Within DFT (PBE), TiWCo3Ni3 [Pmm2, #25] (in the TiWRu3Ni3 lattice) is found to have an average nearest-neighbour interatomic distance of 2.604 Å and a ⟨d_NN⟩ (Co site, 12-fold coordination) of 2.647 Å.
Within rVV10, Cu2CdSnO4 [P4mm, #99] (remark: doubtful) is found to have a maximum local spin moment of 0.124 μB.
NiCo3 [Pm-3m, #221] was studied in r2SCAN meta-GGA, where its theoretical E_gap equals 0.0 eV.
cubic LaCuO3 (P4/mmm symmetry prior to optimization) was studied in DFT (PBEsol), where its atomic volume equals 11 Å3/atom. Measurements on LaCuO3 (P4/mmm) find a volume of 11.59 Å³/atom (diffraction).
Within r2SCAN meta-GGA, Ca2TiTaO6 [I4/m, #87] is found to have a mean density of states in a window of roughly ±0.2 eV centred on E_F of 0.246 states/eV per atom.
Within r2SCAN meta-GGA, hcp zirconium (ε_biax = -1.5% in the (10-10) plane) (remark: doubtful) is found to have a ⟨v_F⟩ of 3.425 10⁵ m/s.
Within PET-OMat-S (machine-learned potential), Co4Ge7Si [C2] (-1.5% uniaxial strain along [100]) is found to have an atomic volume of 14 Å3/atom.
Within DFT-LDA, ordered W0.5Mo0.5N [P3m1, #156] is found to have a DOS at the Fermi level of 0.337 states/eV per atom.
MgCdZn2O4 [Amm2, #38] ([010] axis strained uniaxially by +1.5%) was studied in GW (G0W0 from PBE), where its theoretical direct band gap equals 1.583 eV.
Within PET-OMAD-S (machine-learned potential), copper tantalum telluride [P-43m, #215] (remark: without LO-TO splitting) is found to have a highest-frequency Γ mode without LO–TO splitting of 220 cm⁻¹.
AgTlS2 [I-4m2, #119] was studied in r2SCAN meta-GGA, where its crystallographic density D_x equals 6.978 g/cm^3, its average nearest-neighbour interatomic distance equals 2.622 Å, its cell parameter a equals 3.575 Å, its c equals 14.02 Å and its ⟨d_NN⟩ (S site, 2-fold coordination) equals 2.458 Å.
Cu4NH [P-43m, #215] (ε_biax = +1.2% in the (001) plane) was studied in PET-OMat-S (machine-learned potential), where its min. optical phonon freq. at Γ (imag. as negative) equals 58.47 cm⁻¹.